Computed values

We ran PBE+D3(BJ) on CdCl2 in #166 (uniaxially strained by -0.75% along [1-100]) (remark: without LO-TO splitting) and found that its highest phonon wavenumber at q = 0 (without LO–TO splitting) is 225 cm^-1.
When tetragonal CsO2 in I4/mmm is calculated with DFT (r2SCAN) (remark: without LO-TO splitting), the highest phonon wavenumber at q = 0 (without LO–TO splitting) is 1208 cm^-1. In the lab, it shows a highest zone-centre phonon of 1137 cm⁻¹ (300 K, Raman).
We ran DFT (r2SCAN) on Hg3S2Te in #156 (remark: without LO-TO splitting) and found that its highest phonon wavenumber at q = 0 (without LO–TO splitting) is 267 cm^-1.
When Zr3Si3N8 in Pm is calculated with PET-MAD-S 1.6 (machine-learned potential) (remark: without LO-TO splitting), the highest phonon wavenumber at q = 0 (without LO–TO splitting) is 1024 cm^-1.
We ran DFT-PBE on fluorite-type F2Sr (remark: without LO-TO splitting) and found that its highest phonon wavenumber at q = 0 (without LO–TO splitting) is 272 cm^-1. As measured, F2Sr (Fm-3m) has a highest zone-centre phonon of 383 cm⁻¹ (fluorite, 300 K).
We ran SevenNet-l3i5 (machine-learned potential) on N3TaTi2 in #71 (remark: without LO-TO splitting) and found that its highest phonon wavenumber at q = 0 (without LO–TO splitting) is 517 cm^-1.
When ordered Sc0.5In0.5N in #123 is calculated with PET-MAD-S 1.6 (machine-learned potential) (remark: without LO-TO splitting), the highest phonon wavenumber at q = 0 (without LO–TO splitting) is 518 cm^-1.
When gamma-TiAl in P4/mmm (on the lattice of TiGa) is calculated with DFT-PBEsol (remark: without LO-TO splitting), the highest phonon wavenumber at q = 0 (without LO–TO splitting) is 343 cm^-1.
We ran PET-OMat-S (machine-learned potential) on a sheet of NiCl2 (+2.4% biaxial strain in its plane) (remark: without LO-TO splitting) and found that its highest phonon wavenumber at q = 0 (without LO–TO splitting) is 251 cm^-1.
We ran rigid-ion Morse (force field) on O6SnSr2Ti in #87 (uniaxially strained by -1.6% along [100]) (remark: doubtful: this method may have relaxed the cell to another structure than the given one; without LO-TO splitting) and found that its highest phonon wavenumber at q = 0 (without LO–TO splitting) is 881 cm^-1.
When a 2D slab of PbTe is calculated with DFT (LDA) (remark: without LO-TO splitting), the highest phonon wavenumber at q = 0 (without LO–TO splitting) is 133 cm^-1.
We ran MACE-MPA-0 (machine-learned potential) on C3Si3Sn2Zr2 in #160 (remark: without LO-TO splitting) and found that its highest phonon wavenumber at q = 0 (without LO–TO splitting) is 720 cm^-1.
When AlCuNiTi in #99 is calculated with DFT-PBEsol (remark: without LO-TO splitting), the highest phonon wavenumber at q = 0 (without LO–TO splitting) is 306 cm^-1.
We ran DFT (LDA) on GaAlP2 in P3m1 (at 8 GPa) (remark: without LO-TO splitting) and found that its highest phonon wavenumber at q = 0 (without LO–TO splitting) is 496 cm^-1.
When CdSSeSn in #123 (with the lattice vectors of PbSnSSe) is calculated with MACE-MPA-0 (machine-learned potential) (remark: without LO-TO splitting), the highest phonon wavenumber at q = 0 (without LO–TO splitting) is 106 cm^-1.
We ran DFT-PBEsol on C15 Al2Sc (under biaxial strain of +1.5% in the (001) plane) (remark: without LO-TO splitting) and found that its highest phonon wavenumber at q = 0 (without LO–TO splitting) is 457 cm^-1.
When Co3Pb2 in #166 is calculated with EAM (force field) (remark: doubtful: it relaxed to a cell whose proportions differ from the given one's by over 8%; without LO-TO splitting), the highest phonon wavenumber at q = 0 (without LO–TO splitting) is 242 cm^-1.
We ran MACE-MPA-0 (machine-learned potential) on CrO5P in #85 (remark: doubtful: it relaxed to a cell whose proportions differ from the given one's by over 8%; without LO-TO splitting) and found that its highest phonon wavenumber at q = 0 (without LO–TO splitting) is 974 cm^-1.
When zinc-blende Si0.5Ge0.5 is calculated with DFT (r2SCAN) (remark: without LO-TO splitting), the highest phonon wavenumber at q = 0 (without LO–TO splitting) is 415 cm^-1. When Si0.5Ge0.5 (diamond-type random alloy, Fd-3m) is measured, the highest zone-centre phonon is 490 cm⁻¹ (film, 300 K, Raman scattering).
We ran PET-MAD-S 1.6 (machine-learned potential) on Ge4Si4Ti3Zr in #5 (remark: without LO-TO splitting) and found that its highest phonon wavenumber at q = 0 (without LO–TO splitting) is 368 cm^-1.
When Cr3GaO in Pm-3m (at 10 GPa) is calculated with DFT-PBEsol (remark: without LO-TO splitting), the highest phonon wavenumber at q = 0 (without LO–TO splitting) is 565 cm^-1.
We ran SevenNet-0 (machine-learned potential) on Ca2IN in #166 (remark: without LO-TO splitting) and found that its highest phonon wavenumber at q = 0 (without LO–TO splitting) is 342 cm^-1.
We ran optB88-vdW on ordered W0.5Mo0.5S2 in #187 (remark: without LO-TO splitting) and found that its highest phonon wavenumber at q = 0 (without LO–TO splitting) is 451 cm^-1.
When D019 AlTi3 (shear strain of +3.6% between the [0001] and [1-100] directions) is calculated with DFT (r2SCAN) (remark: without LO-TO splitting), the highest phonon wavenumber at q = 0 (without LO–TO splitting) is 323 cm^-1.
When a sheet of As2SeTe2 (on the lattice of Sb2SeTe2) is calculated with PET-OMat-S (machine-learned potential) (remark: without LO-TO splitting), the highest phonon wavenumber at q = 0 (without LO–TO splitting) is 180 cm^-1.
We ran DFT-PBE on BBe2CsF2O3 in #155 (remark: without LO-TO splitting) and found that its highest phonon wavenumber at q = 0 (without LO–TO splitting) is 1257 cm^-1.
When a 2D slab of S2Sn is calculated with MACE-MPA-0 (machine-learned potential) (remark: without LO-TO splitting), the highest phonon wavenumber at q = 0 (without LO–TO splitting) is 319 cm^-1.
We ran DFT-PBEsol on K2OSe in #186 (remark: without LO-TO splitting) and found that its highest phonon wavenumber at q = 0 (without LO–TO splitting) is 546 cm^-1.
We ran MACE-MPA-0 (machine-learned potential) on C2SiZr in #186 (remark: without LO-TO splitting) and found that its highest phonon wavenumber at q = 0 (without LO–TO splitting) is 659 cm^-1.
When AsB2Sb in #115 ((001)-plane biaxial strain: +2%, cell clamped out of plane) is calculated with DFT (LDA) (remark: without LO-TO splitting), the highest phonon wavenumber at q = 0 (without LO–TO splitting) is 653 cm^-1.
We ran DFT (r2SCAN) on hcp Mg in P63/mmc (+2% biaxial strain in the (0001) plane) (remark: without LO-TO splitting) and found that its highest phonon wavenumber at q = 0 (without LO–TO splitting) is 268 cm^-1. In the lab, unstrained Mg (hcp, P63/mmc) shows a highest zone-centre phonon of 241 cm⁻¹ (290 K, Γ3+ mode, from force-constant fit to measured phonon data).
We ran DFT (r2SCAN) on ordered LiCl0.5Br0.5 in #156 (remark: without LO-TO splitting) and found that its highest phonon wavenumber at q = 0 (without LO–TO splitting) is 371 cm^-1.